Simulation summary

formula; symmetry; functional; remark; result; measured
Mg4NiZn; I4/mcm; DFT (r2SCAN); -; "mean Mg Bader volume 9.3 Å3; mean Ni Bader volume 38.4 Å3; mean Zn Bader volume 34.9 Å3"; -
Ti4NbCo; P4/mmm; DFT (r2SCAN); -; bulk modulus K 134 GPa; -
La3Ir2B2N3; I4/mmm; DFT (r2SCAN); -; "DOS at E_F with SOC 0.22 per eV per atom; cohesive energy per atom with spin-orbit coupling (SOC) 6.41 eV/atom"; -
CaYIn2; Fm-3m; DFT (r2SCAN); -; "perceptual lightness L* 83; a* value -2; CIE b* -3; chroma C* 4"; -
Tl2NdBiS4; P2/m; r2SCAN+rVV10; 4f levels left out; "convex hull distance ΔE_hull 2 meV atom⁻¹; theoretical density 6.79 g/cm^3; formation energy with SOC -1.022 eV/atom"; -
NdScNpO6; P-31c; DFT (r2SCAN); -; volume 14.6 Å³/atom; -
Y3Ga4Al4; Immm; DFT (r2SCAN); -; "ε_1 at 633 nm 3.1; imaginary part of the dielectric constant at a wavelength of 633 nm 26"; -
Ca3Ce2PuN6; C2/m; DFT (r2SCAN); -; volume 15.5 Å³/atom; -
HfFe4Sn; F-43m; DFT (r2SCAN); -; "Hf 5d PDOS at E_F (states/eV/Hf atom) 1.02; Fe 3d PDOS at E_F (states/eV/Fe atom) 1.01; Sn 5s PDOS at E_F (states/eV/Sn atom) 0.052; Sn 5p PDOS at E_F (states/eV/Sn atom) 0.78"; -
Sc2Mg3Ru; P4/mmm; DFT (r2SCAN); -; "Sc 3d PDOS at E_F (states/eV/Sc atom) 0.42; Ru 4d PDOS at E_F (states/eV/Ru atom) 0.31"; -
HfTi2V; P4/mmm; DFT (r2SCAN); -; net spin moment 0.00 μB per atom; -
Ta8Au; I4/mmm; DFT (r2SCAN); -; "perceptual lightness L* 80; a* value 0.00; CIE b* 7; chroma C* 7"; -
Ca2AuGe2; C2/m; DFT (r2SCAN); -; "volume-specific absorption cross-section σ_abs/V of a small sphere in H₂O (400–700 nm) 12 μm²/μm³; volume-specific absorption cross-section σ_abs/V of a small sphere in H₂O (700–1350 nm) 6.4 μm²/μm³"; -
Sc6ZnIn; P4/mmm; DFT (r2SCAN); -; "average QTAIM charge of Zn -2.34 e; average QTAIM charge of In -2.43 e"; -
CaY5Bi6; C2/m; r2SCAN+rVV10; -; "Drude plasma frequency 2.73 eV; root-mean-square Fermi velocity 6.58 ×10⁵ m/s; figure of merit ρ_0λ 45.2 ×10⁻¹⁶ Ω m²; min. plasma freq. 2.72 eV; Drude plasma energy (maximum over directions) 2.73 eV; resistivity scaling figure of merit ρλ for the best axis 45.1 ×10⁻¹⁶ Ω m²"; -
Li2Yb5O4(BO3)3; P2_1/m; DFT (r2SCAN); -; "modulus of the Yb atomic spin moment with SO coupling 0.85 μ_B; total spin magnetic moment with spin-orbit coupling 1.83 μB per formula unit"; -
PtZnAl2; Cmcm; DFT (r2SCAN); -; worst-axis ρ_0λ 19.2 ×10⁻¹⁶ Ω m²; -
SrY2F8; C2/m; r2SCAN shifted to the HSE06 gap; -; "refractive index in the long-wavelength limit 1.53; high-frequency dielectric constant 2.33; n at 589 nm 1.54; zero-frequency electronic birefringence Δn(0) 0.025; double refraction for 589 nm light 0.026; V_d 100"; -
Bi4Ir2O11; P-1; DFT (r2SCAN); -; "Bi 6s orbital occupancy per atom 1.8; band center ε_6s − E_VBM of occupied Bi states -9.36 eV; Bi 6p orbital occupancy per atom 1.3; band center ε_6p − E_VBM of occupied Bi states -4.81 eV; Ir 5d orbital occupancy per atom 6.4; band center ε_5d − E_VBM of occupied Ir states -4.53 eV"; -
Ca2IrAl; R3m; r2SCAN+rVV10; -; "volume-specific absorption cross-section σ_abs/V of a small sphere in H₂O (400–700 nm) 23 μm²/μm³; volume-specific absorption cross-section σ_abs/V of a small sphere in H₂O (700–1350 nm) 14 μm²/μm³"; -
Hf(SeO3)2; P2_1/c; DFT (r2SCAN); -; "elastic stiffness constant C44 50.7 GPa; elastic stiffness constant C55 30.3 GPa; elastic stiffness constant C66 31.1 GPa; elastic stiffness constant C15 27.2 GPa; elastic stiffness constant C25 30.8 GPa; elastic stiffness constant C35 13.7 GPa"; -
CsS2O4; P21/c; DFT (r2SCAN); -; calculated minimum vertical gap between the valence and conduction bands 2.70 eV; -
HfPd9Zn2; P4/mmm; DFT (r2SCAN); -; "bare Drude plasma energy 4.38 eV; minimum unscreened ħω_p over polarizations 3.35 eV; α_s (opaque sample) 39 %; luminous transmittance of a 10 nm thick film 13 %; width of the energy range where the principal components of Re ε differ in sign 0.00 eV; mean imaginary part of the interband dielectric function from 800 to 2500 nm 33"; -
Sr2Cu5Al5; Amm2; DFT (r2SCAN); -; E_f -0.28 eV/atom; -
Hg3CrO2F6; C2/m; r2SCAN+U+rVV10; -; "effective hole mass 18° away from the [101] direction 2.0 m_0; hole effective mass along the b axis 7.7 m_0"; -
Ag3PtI2Cl6; C2/m; r2SCAN+rVV10; -; net spin moment 0.00 μB per atom; -
ZrNi4Ga3; R-3m; DFT (r2SCAN); -; "perceptual lightness L* 78; a* value -3; CIE b* 10; chroma C* 10"; -
TaFe4Ni15; P4/mmm; DFT (r2SCAN); -; "average QTAIM charge of Ta 1.35 e; average QTAIM charge of Fe 0.53 e; average QTAIM charge of Ni -0.23 e"; -
PtCd; P4/mmm; DFT (r2SCAN); -; "Drude plasma frequency 7.28 eV; root-mean-square Fermi velocity 11.5 ×10⁵ m/s; figure of merit ρ_0λ 11.3 ×10⁻¹⁶ Ω m²; min. plasma freq. 6.76 eV; Drude plasma energy (maximum over directions) 8.22 eV; resistivity scaling figure of merit ρλ for the best axis 9.36 ×10⁻¹⁶ Ω m²"; -
BaInAs; Pnma; r2SCAN+rVV10; -; E_f -1.02 eV/atom; -
KCuPO4; P2_1; DFT (r2SCAN); -; volume 14.1 Å³/atom; volume 14.19 Å³/atom (diffraction)
CsInCl4; I4_1/a; r2SCAN+rVV10; -; "Cs 5p orbital occupancy per atom 6.0; band center ε_5p − E_VBM of occupied Cs states -5.44 eV; In 5s orbital occupancy per atom 0.8; band center ε_5s − E_VBM of occupied In states -5.75 eV; In 5p orbital occupancy per atom 1.3; Cl 3p orbital occupancy per atom 5.5"; -